Simulation summary

[DFT-r2SCAN] rhombohedral GaBPSb [R3m]: volume = 19.3 Å³/atom
[DFT-PBEsol] tetragonal Cu5Ni [P4/mmm], under uniaxial strain of +0.5% in the [100] direction: volume = 11.2 Å³/atom
[DFT-PBE] rock-salt YSb [Fm-3m]: volume = 29.9 Å³/atom; vs expt.: volume = 29.28 Å³/atom (diffraction)
[DFT-PBEsol] rhombohedral AlLaO3, (0001)-plane biaxial strain: +2%: volume = 11.1 Å³/atom; vs expt.: unstrained AlLaO3 (R-3c): volume = 10.85 Å³/atom (diffraction)
[DFT-PBE] tetragonal ordered Hf0.5Ti0.5S2 [P-4m2]: volume = 19.4 Å³/atom
[PBE+D3(BJ)] hexagonal MoTaS4 [P-6m2]: volume = 18.0 Å³/atom
[DFT-PBE] InGaAl4N6 [Cm], -2% biaxial strain in the (010) plane: volume = 11.3 Å³/atom
[rigid-ion Morse (force field)] cubic perovskite CaSnO3 [Pm-3m], at 4 GPa: volume = 12.6 Å³/atom; vs expt.: CaSnO3 (Pm-3m) at ambient pressure: volume = 10.97 Å³/atom (diffraction)
[DFT (LDA)] rhombohedral Ga2InAlS6 [R3], under uniaxial strain of -1.5% in the [11-20] direction: volume = 18.2 Å³/atom
[DFT-PBE] cubic SnZr3 [Fm-3m], under uniaxial strain of +1.5% in the [111] direction: volume = 22.5 Å³/atom; vs expt.: unstrained SnZr3 (Pm-3n): volume = 22.31 Å³/atom (diffraction)
[DFT-PBE] trigonal Al2GaN3 [P3m1], under uniaxial strain of +3% in the [0001] direction: volume = 11.4 Å³/atom
[AM05] full-Heusler SnHfRu2: volume = 16.2 Å³/atom
[DFT-r2SCAN] cubic BiAlSr2O6 [Fm-3m], pressurized to 6 GPa: volume = 12.1 Å³/atom
[r²SCAN+D3(BJ)] trigonal ordered InSe0.625S0.375 [P3m1]: volume = 28.4 Å³/atom
[DFT-r2SCAN] CdTe, (001)-plane biaxial strain: +0.75%: volume = 35.4 Å³/atom; vs expt.: unstrained CdTe (F-43m): volume = 34.01 Å³/atom (diffraction)
[DFT-PBEsol] alpha-Pt2Si: volume = 15.3 Å³/atom; vs expt.: volume = 15.49 Å³/atom (diffraction)